Computed values

## scandium gallium aluminum phosphide ScGaAl2P4 (P4/mmm, No. 123), (110) facet, film 10.3 angstroms in thickness
DFT (r2SCAN) results
density of states within about 0.2 eV of the Fermi energy: 0.278 states/eV per atom

## AlN (aluminium nitride) (F-43m, No. 216), (110) facet, film 7.7 angstroms in thickness
hybrid DFT (HSE06) results
theoretical band gap Eg: 3.5 eV
experiment: bulk AlN (zincblende, F-43m): band gap = 5.34 eV

## hafnium titanium sulfide Hf2TiS6 (C2/m, No. 12), 2D slab, number of layers: 2
PBE+D3(BJ) results
cleavage energy: 0.4 J/m2

## ordered W0.25Mo0.75Se0.5Te1.5 (P-6m2, No. 187), Br-on-Se substitution (Br_Se), 1 out of 6
vdW-DF-cx results
remark: doubtful
total magnetic moment per cell: 0.091 μB
largest single-site spin moment (m_max): 0.022 μB

## ordered Sn0.5Ge0.5Sb2Te4 (Cm, No. 8), 2D slab, layer count 1
DFT (r2SCAN) results
remark: doubtful
electron affinity: 4.7 eV

## Ti4CN3 (P4/mmm), O substituting for N (site 2 of 2), 1 in 12
DFT-PBE results
lattice constant a: 3.020 Å
c-axis lattice parameter: 8.555 Å
⟨d⟩ from the doped site to its 6 NNs: 2.226 Å
volume change per atom: 0.348 %

## NbWS3Se (P3m1), neutral S vacancy (site 3 of 3), under +2% of biaxial strain in the (0001) plane, 24-atom cell
DFT (LDA) results
remark: doubtful
density of states within about 0.4 eV of the Fermi energy: 0.476 states/eV per atom

## tetragonal zirconium oxide, (100) facet, film 7.2 angstroms in thickness
DFT (LDA) results
E_surf: 1.4 J/m2
experiment: ZrO2 (tetragonal, P42/nmc): mean surface energy = 0.9 J/m² (powder, nanostructure, surface enthalpy, nanocrystalline, area from XRD crystallite size, oxide melt solution calorimetry)

## ordered ZnS0.25Se0.25Te0.5 (P-42m, No. 111), neutral vacant Se site (Va_Se), periodic cell with 32 atoms
DFT (r2SCAN) results
theoretical widest gap in the density of states around EF: 1.918 eV
theoretical energy of the lowest unoccupied state relative to the highest occupied state: 1.918 eV

## Ag-Au compound AgAu2 (Immm, No. 71)
DFT-PBEsol results
lattice constant a: 2.854 Å
lattice parameter b: 4.097 Å
c-axis lattice parameter: 8.643 Å
density: 16.49 g cm⁻³
mean nearest-neighbor separation: 2.854 Å
minimum atomic pair distance r_min: 2.854 Å

## ordered Sn0.5Si0.5O2 (Cmmm, No. 65), (010) facet, film 9.7 angstroms in thickness
DFT-PBE results
E_vac − E_VBM: 6.8 eV

## Cd-Al compound CdAl (R-3m, No. 166)
PET-MAD-S 1.6 (machine-learned potential) results
formation energy from the elements: 0.1 eV per atom

## Bi2Te3 (R-3m), sheet, 1 layer
PBE+D3(BJ) results
electron affinity: 4.3 eV
experiment: Bi2Te3 (R-3m): electron affinity = 5.2 eV

## Na3LiTa4O12 (R32)
DFT-PBEsol results
remark: doubtful
conduction-band effective mass: 0.51 m₀

## yttrium indium gallium nitride YIn2GaN4 (Cm, No. 8), neutral vacant Ga site (Va_Ga), periodic cell with 32 atoms
DFT-PBE results
total magnetic moment per cell: 3 μB
largest single-site spin moment (m_max): 0.535 μB

## niobium selenide Nb2Se3 (P2_1/m, No. 11), (010) facet, film 5.2 angstroms in thickness
DFT-PBE results
mean nearest-neighbor separation: 2.534 Å
z_max − z_min of the slab's atomic positions: 4.394 Å
minimum atomic pair distance r_min: 2.486 Å

## Al2PSb (P3m1), (11-20) surface, 14.3 Å film
DFT (r2SCAN) results
mean nearest-neighbor separation: 2.428 Å
z_max − z_min of the slab's atomic positions: 13.36 Å
minimum atomic pair distance r_min: 2.303 Å

## BN (P-6m2), sheet, 2 layers
GLLB-SC results
theoretical band gap Eg: 7.5 eV
experiment: BN (P-6m2): optical gap = 6.1 eV (film, 1 layer, 10 K, deep-UV reflectance and photoluminescence)

## Sr4Se3S (Pm-3m)
PET-OMAD-S+D3(BJ) (machine-learned potential) results
volume per atom: 28 Å3/atom

## Cs3KNa4Se4 (P-43m)
DFT (r2SCAN) results
theoretical band gap Eg: 2.0 eV

## NaAgCO3 (P63/mmc)
MACE-MPA-0+D3(BJ) (machine-learned potential) results
G_VRH: 13.52 GPa
modulus of elasticity (Hill average): 37.26 GPa
C11: 126.2 GPa
C12: 73.58 GPa
C13: 26.18 GPa
C33: 44.13 GPa

## ordered In0.25Ga0.75Se0.5S0.5 (P3m1, No. 156), neutral vacant Ga site (Va_Ga) (next to 1 Ga and 3 Se), periodic cell with 32 atoms
PBE+D4 results
remark: doubtful: the moment doesn't fit the electron count, so bands are partly filled on this k-mesh
total magnetic moment per cell: 0.778 μB
largest single-site spin moment (m_max): 0.273 μB

## sodium titanium tin oxide Na4TiSnO6 (C2, No. 5)
hybrid DFT (HSE06) results
theoretical band gap Eg: 4.7 eV

## HfTe2 (hafnium(IV) telluride), 2D slab
DFT-PBE results
work function φ: 4.7 eV

## ordered In0.5Al1.5O3 (R3, No. 146), Si-on-Al substitution (Si_Al) (site 1 of 3), 1 out of 12
RPBE results
remark: doubtful: it includes the strain energy of another functional's geometry
substitution energy E_sub: 3.2 eV

## In2B3N5 (Imm2, No. 44), C-on-N substitution (C_N) (site 1 of 3), 20% C-doped
DFT-PBE results
theoretical widest gap in the density of states around EF: 1.000 eV
theoretical energy of the lowest unoccupied state relative to the highest occupied state: 0.000 eV

## ordered GaP0.2As0.8 (R3m, No. 160), (11-20) facet, film 8.1 angstroms in thickness
HSE06+D3(BJ) results
theoretical band gap Eg: 1.7 eV
experiment: GaP0.2As0.8 (alloy, F-43m): band gap = 1.67 eV (polycrystal, 1e+17 carriers per cm³, 300 K, direct, electroreflectance)

## In2AlNSb2 (P3m1, No. 156), (11-20) facet, film 6.2 angstroms in thickness
optB88-vdW results
remark: doubtful: the gap is so narrow that the bands may be crossed or inverted
theoretical minimum direct band gap: 0.482 eV

## MnP-type platinum monogermanide, (010) facet, film 3.7 angstroms in thickness
MACE-MPA-0 (machine-learned potential) results
E_surf: 0.7 J/m2

## Ca2NCl (calcium nitride chloride) (R-3m, No. 166), (11-20) facet, film 9.0 angstroms in thickness
HSE06@PBE results
theoretical minimum direct band gap: 2.044 eV

## niobium titanium vanadium selenide Nb2TiVSe8 (C2/m, No. 12)
DFT-PBE results
theoretical band gap Eg: 0.0 eV

## Cs2Pt3S4 (Fmmm)
optB88-vdW results
theoretical band gap Eg: 1.5 eV